Computed values

## ordered In0.25Al0.75N (#156), ε_biax = -1% in the (0001) plane
GGA-PBEsol results
atomic volume: 11.5 Å³ per atom

## SbVSe4, two-dimensional (2D) nanosheet, uniaxially strained in-plane by -1.6%, normal to a shortest lattice vector
GGA-PBEsol results
lateral strain ε_lat (in-plane): 1.288 %

## tetragonal HfO2, ε_biax = +1.5% in the (110) plane
PET-OMat-S (machine-learned potential) results
atomic volume: 11.5 Å³ per atom
observed: unstrained HfO2 (P21/c): volume = 11.53 Å³/atom (diffraction)

## ZnAl (R-3m), +1% biaxial strain in the (0001) plane
GGA-PBE results
lowest ω_opt(Γ) (< 0 if imaginary): 123.7 cm-1

## Cu5Co (#123)
GGA-PBEsol results
theoretical bandgap energy: 0.00 eV

## GaBaLiF6 (#149)
PET-MAD-S 1.6 (machine-learned potential) results
ΔEf: -3.46 eV/atom

## tetragonal Ta5Si3, ε_biax = +1% in the (110) plane
GGA-PBEsol results
D(E) averaged from about 0.4 eV below to about 0.4 eV above EF: 0.371 states/eV per atom
E_strained − E_unstrained: 3.981 meV per atom
avg. in-plane stress (+ = tension): 4.182 GPa

## ordered Ga0.8Al0.2As (#82)
MACE-MPA-0 (machine-learned potential) results
atomic volume: 23.6 Å³ per atom

## PbPt3S4 (Pmmm)
r2SCAN meta-GGA results
theoretical bandgap energy: 0.00 eV

## ordered Cd0.5Zn0.5O (#156)
GGA-PBE results
ΔEf: -1.18 eV/atom

## Bi2LaLiO7 (#119)
MACE-MPA-0 (machine-learned potential) results
B0: 52 GPa

## ordered Sr0.5Ca0.5ZrO3 (#121)
GGA-PBEsol results
mh* (harmonic average over directions): 0.956 m_e

## ordered Ge0.5Si1.5C3 (#8)
GFN1-xTB (tight binding) results
remark: doubtful: it relaxed to a cell whose proportions differ from the given one's by over 8%
D(E) averaged from about 0.2 eV below to about 0.2 eV above EF: 0.374 states/eV per atom
GH: 90.03 GPa
modulus of elasticity (Hill average): 229.6 GPa

## ordered AlIn0.5Ga0.5S3 (#187)
GGA-PBE results
remark: doubtful: it includes the strain energy of another functional's geometry
ΔEf: -0.56 eV/atom

## ordered In0.5Ga0.25Al0.25N (#7), ε_biax = -0.8% in the (001) plane
GGA-PBE results
atomic volume: 13.4 Å³ per atom

## 4H-SnSe2 (#186)
GW (G0W0@LDA) results
theoretical bandgap energy: 0.46 eV
observed: SnSe2 (P-3m1): band gap = 1.0 eV (n-type)

## HgCd2SSe2 (#119)
GGA-PBE results
GH: 15.17 GPa
modulus of elasticity (Hill average): 41.05 GPa
elastic stiffness constant C11: 71.96 GPa
elastic stiffness constant C12: 27.60 GPa
elastic stiffness constant C13: 40.75 GPa
elastic stiffness constant C33: 57.23 GPa

## Hf2Si2PI (#99), -1% uniaxial deformation along [001]
GGA-PBEsol results
E_strained − E_unstrained: 0.523 meV per atom
uniaxial stress (+ tensile, − compressive): -0.698 GPa

## ordered Si0.5Sn0.5 (#186), +2% uniaxial deformation along [1-100]
GFN1-xTB (tight binding) results
remark: without LO-TO splitting
maximum zone-center phonon frequency (no LO-TO splitting): 360 cm-1

## AlB3N2P2 (#44)
DFT-LDA results
theoretical minimum direct energy gap: 1.742 eV

## WSe2, two-dimensional (2D) nanosheet
optB86b-vdW results
theoretical minimum direct energy gap: 1.629 eV

## HfGeO4 (#115)
r2SCAN meta-GGA results
theoretical bandgap energy: 1.80 eV

## rutile NbO2 (#136), pressurized to 6 GPa
r2SCAN meta-GGA results
atomic volume: 11.5 Å³ per atom
observed: NbO2 (I41/a) at ambient pressure: volume = 11.72 Å³/atom (diffraction)

## ordered Ta0.5Nb0.5As0.5P0.5 (#156), applied [11-20]–[0001] shear of +1.2%
GGA-PBE results
D(E) averaged from about 0.2 eV below to about 0.2 eV above EF: 0.193 states/eV per atom
E_strained − E_unstrained: 1.367 meV per atom
shear stress component: 2.166 GPa